Computed values

NaLiAsPN4 [I-4], substitutional S impurity at the N site (S_N), 1 out of 16 by PBEsol -> energy of substitution 1.84 eV
NbW [Cmmm], (010) surface, 13.5 Å film by r²SCAN+SOC -> work function Φ 4.66 eV
In2GaAlN4 [P3m1], (11-20) facet, thickness t = 5.1 Å by PBE -> ionization potential 5.16 eV
4H-Ge [P63/mmc], (0001) surface, 20.0 Å film, hydrogen-capped by HSE06 -> conduction band minimum below the vacuum level 3.96 eV
ordered GaP0.5Sb0.5 [R3m], (11-20) facet, thickness t = 4.0 Å by LDA -> average distance from each atom to its closest neighbor 2.356 Å, slab thickness d between the centres of the outermost atoms 2.937 Å, minimum distance between any two atoms 2.273 Å
AuCu3-type LuGa3, (111) facet, thickness t = 4.8 Å by PBEsol (remark: doubtful) -> DOS near E_F (about ±0.2 eV) 0.621 states/eV per atom
Ga2AlAsSb2 [Imm2], (100) facet, thickness t = 8.5 Å by HSE06 -> computed minimum vertical band gap 1.216 eV
CoAs2 [P21/c], (001) surface, 8.0 Å film by PBEsol -> surface energy γ 1.17 J m⁻²
cubic barium difluoride, (111) facet, thickness t = 14.4 Å by PET-MAD-S 1.6 (machine-learned potential) -> surface energy γ 0.37 J m⁻² [measured: surface energy = 0.28 J/m² ((111) face, cleavage)]
monoclinic HfO2 [P21/c] by SevenNet-0 (machine-learned potential) -> cell volume per atom 11.6 A^3/atom [measured: volume = 11.53 Å³/atom (diffraction)]
Pb2SnSeTe2 [Imm2], (100) facet, thickness t = 8.9 Å by r²SCAN -> conduction band minimum below the vacuum level 3.77 eV
TaNbAsP [Imm2], (010) surface, 6.8 Å film by PET-MAD-S 1.6 (machine-learned potential) -> surface energy γ 2.54 J m⁻²
SnSb2Se2Te2 [R3m], two-dimensional crystal, number of layers: 2 by rVV10 -> average distance from each atom to its closest neighbor 2.979 Å, vertical distance between the top and bottom atoms 25.11 Å, average spacing between adjacent layers 13.94 Å
Zr2NiZnAl2 [C2/m], (010) surface, 3.8 Å film by PBEsol -> average distance from each atom to its closest neighbor 2.575 Å, slab thickness d between the centres of the outermost atoms 2.787 Å, minimum distance between any two atoms 2.391 Å
TiTaSiGe [Cm], (010) facet, thickness t = 5.3 Å by PBEsol -> work function Φ 4.23 eV
WMoSi4 [C2/m] by SevenNet-0 (machine-learned potential) -> compression modulus 213 GPa
Cs3TlPb4Br12 [Pm] by PET-OMAD-S (machine-learned potential) -> Debye temperature (elastic) 109.7 K
Ni3Te2 [P21/m], (010) facet, thickness t = 3.8 Å by PBE -> surface energy γ 0.68 J m⁻²
ordered Ge0.125Si0.875 [R3], substitutional Bi impurity at the Ge site (Bi_Ge), 1 out of 4 by r²SCAN -> a-axis lattice constant 9.535 Å, cell length c 5.790 Å, average distance from the dopant site to its 4 nearest neighbors 2.687 Å, atomic volume change ΔΩ/Ω_0 2.039 %
wurtzite boron monophosphide, (10-10) facet, thickness t = 11.0 Å by HSE06 -> ionization potential 5.50 eV
ordered Sn0.75Si0.25S2, two-dimensional crystal by PBE -> ionization potential 6.62 eV
CsCl-type potassium iodide, (110) facet, thickness t = 12.3 Å by PBE0@PBE -> ionization potential 6.12 eV [measured: KI (Fm-3m): ionisation energy = 7.19 eV (photoelectric threshold)]
AgO [P42/mmc] by PBE (remark: doubtful: the average over energy may be far from the value at the Fermi level itself, and can even change the other way) -> DOS near E_F (about ±0.4 eV) 0.505 states/eV per atom
Mg3Zn3S5Se [P3m1], neutral Se on the S site (Se_S) (site 5 of 5), pure-element reservoirs, 36-atom supercell by PET-OMat-S (machine-learned potential) -> formation energy E_f 0.20 eV